First-principles data

| Compound | Symmetry | Case | Method | Remark | Theoretical E_g [eV] | experiment |
|---|---|---|---|---|---|---|
| Cu | Fm-3m | at 3 GPa | DFT (LDA) | - | 0.00 | Cu (Fm-3m) at ambient pressure: band gap = 0 eV (a metal, no gap) |
| Sc2AlN3 | I4/mmm | +2% uniaxial strain parallel to [110] | r2SCAN0 | - | 2.39 | - |
| ordered CdS0.5Se0.5 | P-4m2 | (001)-plane biaxial strain: +3%, cell clamped out of plane | HSE06@PBE | - | 1.48 | - |
| boron nitride | F-43m | - | DFT-PBEsol | - | 4.30 | band gap = 6.0 eV (cubic (zincblende), indirect) |
| TaVNbCN2 | Amm2 | biaxially strained by +3% in the (010) plane | DFT-PBEsol | - | 0.00 | - |
| Zn2Al3 | C2/m | biaxially strained by +2% in the (100) plane | DFT-PBE | - | 0.00 | - |
| Ga2SeS | P-6m2 | +1% uniaxial strain along [1-100] | revPBE+D3(BJ) | - | 1.04 | - |
| iron monoantimonide | Cmcm | - | RPBE | - | 0.00 | - |
| calcium bromide chloride | P2/m | biaxially strained by -1.2% in the (001) plane | hybrid DFT (HSE06) | - | 6.23 | - |
| HfSSe | C2/m | 3 GPa | hybrid DFT (HSE06) | doubtful: the step to a band edge, which was taken from another method's bands, may not hold here | 0.64 | - |
| MgIr2O4 | Fd-3m | +3% biaxial strain in the (001) plane | HSE06@PBE | - | 2.44 | - |
| NaInRe2O8 | I-4 | - | DFT (r2SCAN) | - | 1.82 | - |
| ordered Hg0.5Cd0.5S | P6_3mc | - | B3PW91 | - | 1.35 | - |
| Sc4InN5 | R-3m | +1.6% biaxial strain in the (0001) plane | PW91 | - | 0.52 | - |
| PtNiSTe | R3m | - | vdW-DF-cx | - | 0.00 | - |
| ZnSn3O4 | I4mm | -2% uniaxial strain parallel to [001] | HSEsol | - | 1.86 | - |
| ordered Sc0.5Al0.5N | P3m1 | biaxially strained by -1.5% in the (0001) plane | hybrid DFT (HSE06) | - | 4.37 | - |
| KLaTiO4 | P4/nmm | biaxially strained by -2% in the (001) plane | DFT (LDA) | - | 2.41 | unstrained KLaTiO4 (P4/nmm): band gap = 4.09 eV (powder) |
| AlNbCSi | R3m | - | DFT-PBEsol | - | 0.00 | - |
| CsAu3Se2 | P-3m1 | at the lattice parameters of RbAu3Se2 | revPBE | - | 1.91 | - |
| zinc telluride | P6_3mc | - | HSE06@PBE | - | 1.94 | ZnTe (F-43m): band gap = 2.26 eV (298 K) |
| Ga4AlAs5 | Imm2 | +2.25% uniaxial strain along [010] | PBE0@PBE | - | 1.89 | Al0.2Ga0.8As (alloy, F-43m): band gap = 1.7 eV (film, host layers of quantum well solar cell) |
| cubic zinc sulfide | - | - | HSE06@PBE | - | 3.41 | band gap = 3.6 eV (β, 0 K) |
| MnFe2Co2 | Fmmm | biaxially strained by -3% in the (001) plane | DFT-PBEsol | - | 0.00 | - |